Calculated properties

HSE06 gives Al₃Ga₂Sb₂As₃ [Cm] (+1% biaxial strain in the (001) plane) a lattice constant a of 13.91 Å, a lattice constant b of 4.195 Å, a lattice constant c of 10.15 Å, a density of 4.473 g/cm³, a mean distance to the nearest neighbour of 2.508 Å and a shortest distance from Ga to its first shell of neighbours of 2.471 Å.

r²SCAN gives InGaAsSb [Pmm2] a lattice constant a of 4.310 Å, a lattice constant b of 4.333 Å, a lattice constant c of 12.29 Å, a density of 5.518 g/cm³, a mean distance to the nearest neighbour of 2.622 Å and a shortest distance from Ga to its first shell of neighbours of 2.525 Å.

r2SCAN+D3(BJ) predicts that Sn₂TiS₂Se₄ [P3̄m1] (+1.5% biaxial strain in the (0001) plane) has a lattice constant a of 3.757 Å, a lattice constant c of 17.97 Å, a density of 5.030 g/cm³, a mean distance to the nearest neighbour of 2.629 Å, a shortest distance from Se to its first shell of neighbours of 2.692 Å and a longest distance from Se to its first shell of neighbours of 2.693 Å.

r²SCAN gives MgSc₂Hf [P4/mmm] a lattice constant a of 3.253 Å, a lattice constant c of 8.857 Å, a density of 5.186 g/cm³ and a mean distance to the nearest neighbour of 3.172 Å.

r²SCAN gives Y₂C electride a lattice constant a of 3.618 Å, a lattice constant c of 18.39 Å, a density of 4.536 g/cm³, a mean distance to the nearest neighbour of 2.486 Å and a mean distance from Y to its 3 nearest neighbours of 2.486 Å. In experiments on it, a = 3.625, c = 17.964 Å (diffraction).

GGA-PBEsol gives KPdO₆Br [P312] a lattice constant a of 4.999 Å, a lattice constant c of 6.012 Å, a density of 4.102 g/cm³ and a mean distance to the nearest neighbour of 1.933 Å.

r²SCAN gives In₄GaAsSb₄ [Imm2] (at 1.5 GPa) a lattice constant a of 4.472 Å, a lattice constant b of 4.470 Å, a lattice constant c of 31.60 Å, a density of 5.735 g/cm³, a mean distance to the nearest neighbour of 2.713 Å and a shortest distance from In to its first shell of neighbours of 2.662 Å.

GGA-PBEsol predicts that B₄P₂AsSb [R3m] (at 12 GPa) has a lattice constant a of 3.288 Å, a lattice constant c of 32.38 Å, a density of 4.960 g/cm³, a mean distance to the nearest neighbour of 1.963 Å, a shortest distance from Sb to its first shell of neighbours of 2.100 Å and a longest distance from Sb to its first shell of neighbours of 2.200 Å.

r²SCAN predicts that ZrPdZn2 [Imm2] has a lattice constant a of 4.486 Å, a lattice constant b of 4.489 Å, a lattice constant c of 6.379 Å, a density of 8.488 g/cm³, a mean distance to the nearest neighbour of 2.752 Å and a mean distance from Zr to its 8 nearest neighbours of 2.753 Å.

r²SCAN predicts that InGaPAs [Pmm2] (-3.6% uniaxial strain along [001]) has a lattice constant a of 4.115 Å, a lattice constant b of 4.141 Å, a lattice constant c of 5.607 Å, a density of 5.048 g/cm³, a mean distance to the nearest neighbour of 2.450 Å and a shortest distance from Ga to its first shell of neighbours of 2.404 Å.

HSE06 predicts that NaScAg₂Cl₆ [R3] has a lattice constant a of 6.833 Å, a lattice constant c of 18.27 Å, a density of 3.348 g/cm³, a mean distance to the nearest neighbour of 2.559 Å and a mean distance from Ag to its 6 nearest neighbours of 2.843 Å.

r2SCAN+rVV10 predicts that Sn₂PtSSe₅ [P3m1] (at 2 GPa) has a lattice constant a of 3.740 Å, a lattice constant c of 16.87 Å, a density of 6.983 g/cm³, a mean distance to the nearest neighbour of 2.609 Å, a shortest distance from Pt to its first shell of neighbours of 2.443 Å and a longest distance from Pt to its first shell of neighbours of 2.499 Å.

r²SCAN predicts that Ta₂Si [I4/mcm] has a lattice constant a of 6.160 Å, a lattice constant c of 5.065 Å, a density of 13.48 g/cm³, a mean distance to the nearest neighbour of 2.597 Å and a mean distance from Si to its 10 nearest neighbours of 2.610 Å. Measurements on it find a = 6.157, c = 5.039 Å (Al2Cu type, tetragonal) and a density of 13.54 g/cm³ (tetragonal, theoretical density).

r2SCAN+D3(BJ) predicts that TiMoS₃Se [P3m1] (+2.25% uniaxial strain along [11-20]) has a lattice constant a of 3.282 Å, a lattice constant c of 12.25 Å, a density of 4.571 g/cm³, a mean distance to the nearest neighbour of 2.431 Å, a shortest distance from Ti to its first shell of neighbours of 2.415 Å and a longest distance from Ti to its first shell of neighbours of 2.435 Å.

r²SCAN predicts that Sr2HfPtO6 [C2/m] (+1.5% biaxial strain in the (001) plane) has a lattice constant a of 9.969 Å, a lattice constant b of 5.744 Å, a lattice constant c of 5.691 Å, a density of 8.139 g/cm³, a mean distance to the nearest neighbour of 2.125 Å and a shortest distance from Pt to its first shell of neighbours of 2.016 Å.

rVV10 predicts that Ta₂MoSe₄Te₂ [P3m1] (-2.4% uniaxial strain along [11-20]) has a lattice constant a of 3.521 Å, a lattice constant c of 20.76 Å, a density of 7.790 g/cm³, a mean distance to the nearest neighbour of 2.666 Å, a shortest distance from Ta to its first shell of neighbours of 2.626 Å and a longest distance from Ta to its first shell of neighbours of 2.650 Å.

GGA-PBEsol predicts that chalcopyrite CuAlS2 [I-42d] (at 4 GPa) has a lattice constant a of 5.184 Å, a lattice constant c of 10.34 Å, a density of 3.698 g/cm³, a mean distance to the nearest neighbour of 2.241 Å, a shortest distance from Al to its first shell of neighbours of 2.240 Å and a longest distance from Al to its first shell of neighbours of 2.240 Å. Experiment gives CuAlS2 (chalcopyrite, I-42d) at ambient pressure a = 5.32, c = 10.43 Å (298 K) and a density of 3.47 g/cm³.

HSE06 predicts that stannite Cu₂ZnGeS₄ [I4̄2m] (+1.6% uniaxial strain along [001]) has a lattice constant a of 5.277 Å, a lattice constant c of 10.90 Å, a density of 4.301 g/cm³, a mean distance to the nearest neighbour of 2.278 Å, a shortest distance from S to its first shell of neighbours of 2.245 Å and a longest distance from S to its first shell of neighbours of 2.366 Å. Measurements on unstrained Cu2ZnGeS4 (stannite, I-42m) find a = 5.342, c = 10.513 Å (300 K) and a density of 4.354 g/cm³ (300 K, X-ray).

HSE06 gives Ga2O3 [Pbcn] (-1% uniaxial strain along [001]) a lattice constant a of 7.387 Å, a lattice constant b of 4.995 Å, a lattice constant c of 5.054 Å, a density of 6.676 g/cm³, a mean distance to the nearest neighbour of 1.929 Å and a shortest distance from O to its first shell of neighbours of 1.921 Å. Experimentally, unstrained Ga2O3 (corundum, R-3c) has a density of 6.44 g/cm³ (calculated from unit cell).

r²SCAN gives LiTiRhPb [F4̄3m] a lattice constant a of 6.356 Å, a density of 9.438 g/cm³, a mean distance to the nearest neighbour of 2.752 Å, a shortest distance from Li to its first shell of neighbours of 2.752 Å and a longest distance from Li to its first shell of neighbours of 2.752 Å.

r2SCAN+D3(BJ) gives Sb₄Se₃ [R3̄m] (-2% uniaxial strain along [1-100]) a lattice constant a of 4.059 Å, a lattice constant c of 41.14 Å, a density of 6.070 g/cm³, a mean distance to the nearest neighbour of 2.833 Å, a shortest distance from Se to its first shell of neighbours of 2.790 Å and a longest distance from Se to its first shell of neighbours of 2.990 Å.

r²SCAN gives BaCu2TiS3Se [P1] a lattice constant a of 6.175 Å, a lattice constant b of 6.262 Å, a lattice constant c of 6.302 Å, a density of 4.307 g/cm³ and a mean distance to the nearest neighbour of 2.418 Å.

r²SCAN gives SrLa₃Al₈ [P3m1] a lattice constant a of 5.781 Å, a lattice constant c of 9.421 Å, a density of 4.386 g/cm³ and a mean distance to the nearest neighbour of 3.015 Å.

r²SCAN predicts that AlB3P2As2 [Cmm2] has a lattice constant a of 6.920 Å, a lattice constant b of 6.984 Å, a lattice constant c of 4.923 Å, a density of 3.785 g/cm³, a mean distance to the nearest neighbour of 2.090 Å and a mean distance from P to its 4 nearest neighbours of 2.099 Å.